We ran GFN1-xTB (tight binding) on CuPt-ordered Ga0.5Al0.5As and found that its cell volume per atom is 22.8 Å³ per atom.
We ran MACE-MPA-0 (machine-learned potential) on HfTiNb2N4 (space group Pmm2) and found that its G_Hill is 166.2 GPa, its modulus of elasticity (Hill average) is 421.0 GPa, its Poisson's ratio from the Hill-averaged bulk and shear moduli is 0.266, its longitudinal acoustic velocity (polycrystalline average) is 7.572 km/s, its speed of sound (shear waves, polycrystal) is 4.274 km/s and its Debye temperature from elastic constants is 642.7 K.
We ran DFT (PBE) on Nb3Co4B7 (space group Cmcm) and found that its cell volume per atom is 9.4 Å³ per atom. Experiment gives it a volume of 9.40 Å³/atom (diffraction).
When TiTaCo3Al3 (space group Pmm2, orthorhombic) (under an applied pressure of 4.5 GPa) is calculated with DFT (PBEsol), the maximum distance from Ta to its first-shell neighbors is 2.762 Å and the change in cell volume is -2.442 %.